We ran PBEsol on MgAl₂GeO₆ (R3̄) and found that its transverse speed of sound in a polycrystal is 4.632 km/s and its elastic Debye temperature is 708.9 K.
When MoFe₂Ni₅ (I4/mmm) is calculated with PBEsol (remark: doubtful), the transverse speed of sound in a polycrystal is 3.308 km/s and the elastic Debye temperature is 492.9 K.
We ran PET-OMat-S (machine-learned potential) on BaMnOsO₆ (P3̄1m) and found that its transverse speed of sound in a polycrystal is 1.977 km/s and its elastic Debye temperature is 265.7 K.
When B₃AlSb₄ (Amm2) is calculated with r²SCAN, the transverse speed of sound in a polycrystal is 3.353 km/s and the elastic Debye temperature is 399.6 K.
We ran PET-OMat-S (machine-learned potential) on FeCo2Pt5 (Imma) and found that its transverse speed of sound in a polycrystal is 2.347 km/s and its elastic Debye temperature is 319.8 K.
When Co₂NiAgAl₄ (Pmm2) is calculated with PBEsol, the transverse speed of sound in a polycrystal is 3.331 km/s and the elastic Debye temperature is 477.6 K.
We ran GFN1-xTB (tight binding) on B₂AsP (P4̄m2) and found that its transverse speed of sound in a polycrystal is 5.581 km/s and its elastic Debye temperature is 788.3 K.
We ran MACE-MPA-0 (machine-learned potential) on Mg4GaPb (Imma) and found that its transverse speed of sound in a polycrystal is 2.126 km/s and its elastic Debye temperature is 241.3 K.
We ran PET-OMat-S (machine-learned potential) on BeCu₂SnSe₄ (Ama2) and found that its transverse speed of sound in a polycrystal is 1.888 km/s and its elastic Debye temperature is 224.6 K.
We ran SevenNet-l3i5 (machine-learned potential) on Hg2Sn2AsSb3 (Cm) and found that its transverse speed of sound in a polycrystal is 1.095 km/s and its elastic Debye temperature is 113.1 K.
When Sc4TaNbCo6 (I4/mmm) is calculated with r²SCAN, the transverse speed of sound in a polycrystal is 3.142 km/s and the elastic Debye temperature is 419.5 K.
When K₂AgAuS₂ (C2/m) is calculated with r²SCAN, the transverse speed of sound in a polycrystal is 1.495 km/s and the elastic Debye temperature is 165.6 K.
We ran PET-OMat-S (machine-learned potential) on NaPrRuH₆ (P4₂/mmc) and found that its transverse speed of sound in a polycrystal is 2.401 km/s and its elastic Debye temperature is 361.4 K.
When Pd2AgCu3 (Fddd) is calculated with r²SCAN, the transverse speed of sound in a polycrystal is 1.839 km/s and the elastic Debye temperature is 259.1 K.
We ran PET-OMat-S (machine-learned potential) on La3Rh2ZnGa2 (Cm) and found that its transverse speed of sound in a polycrystal is 1.373 km/s and its elastic Debye temperature is 161.0 K.
When InAl₂P₃ (Imm2) is calculated with r²SCAN, the transverse speed of sound in a polycrystal is 3.730 km/s and the elastic Debye temperature is 440.7 K.
When TiAg₃ (I4/mmm) is calculated with LDA, the transverse speed of sound in a polycrystal is 2.100 km/s and the elastic Debye temperature is 279.0 K.
When PuSi3 (P4/mmm) is calculated with r²SCAN, the transverse speed of sound in a polycrystal is 3.149 km/s and the elastic Debye temperature is 407.4 K.
We ran PBEsol on NdSb2O4Cl (P4/mmm) and found that its transverse speed of sound in a polycrystal is 2.535 km/s and its elastic Debye temperature is 336.5 K.
When Mn₂Pd₃Ge (P3̄m1) (6 GPa) is calculated with r²SCAN, the transverse speed of sound in a polycrystal is 1.841 km/s and the elastic Debye temperature is 255.7 K.
When Ca₂Cr₂O₅ (P4/mmm) is calculated with PBEsol (remark: not the ground state), the transverse speed of sound in a polycrystal is 3.593 km/s and the elastic Debye temperature is 532.3 K.
We ran MACE-MPA-0 (machine-learned potential) on Ca₂SiTe₄ (Imma) (ordered, space group Imma, 62% unlike pairs) and found that its transverse speed of sound in a polycrystal is 1.769 km/s and its elastic Debye temperature is 187.4 K.
We ran MACE-MPA-0 (machine-learned potential) on Ir₃NiSi₂ (Ibam) and found that its transverse speed of sound in a polycrystal is 2.463 km/s and its elastic Debye temperature is 336.9 K.
When Sr₂AuIn (Amm2) is calculated with r²SCAN, the transverse speed of sound in a polycrystal is 1.408 km/s and the elastic Debye temperature is 147.1 K.
When ordered Ga₀.₅Al₀.₅Bi (Ama2) is calculated with MACE-MPA-0 (machine-learned potential), the transverse speed of sound in a polycrystal is 1.669 km/s and the elastic Debye temperature is 173.9 K.
We ran HSE06 on face-centered cubic Ti and found that its transverse speed of sound in a polycrystal is 3.532 km/s and its elastic Debye temperature is 453.4 K. As measured, Ti (P63/mmc) has a transverse speed of sound of 3.125 km/s (polycrystal, 295 K). As measured, Ti (α, P63/mmc) has a Debye temperature of 420 K (calorimetric).
We ran PBEsol on Rb₂Ga₂As₂O (C2/m) and found that its transverse speed of sound in a polycrystal is 2.152 km/s and its elastic Debye temperature is 245.9 K.
When ScAg₂GaS₄ (P1) is calculated with PET-MAD-S 1.6 (machine-learned potential), the transverse speed of sound in a polycrystal is 1.702 km/s and the elastic Debye temperature is 202.2 K.
We ran MACE-MPA-0 (machine-learned potential) on NbZrW2C4 (Imma) (Imma order with 62% unlike pairs) and found that its transverse speed of sound in a polycrystal is 3.961 km/s and its elastic Debye temperature is 586.9 K.
We ran r²SCAN on Al₈P₅Bi₃ (Amm2) and found that its transverse speed of sound in a polycrystal is 3.025 km/s and its elastic Debye temperature is 345.7 K.
When SnGe (P21) is calculated with r²SCAN, the transverse speed of sound in a polycrystal is 2.416 km/s and the elastic Debye temperature is 268.2 K.
When Ti₂WCr₃ (P4/mmm) is calculated with PBEsol, the transverse speed of sound in a polycrystal is 2.789 km/s and the elastic Debye temperature is 392.0 K.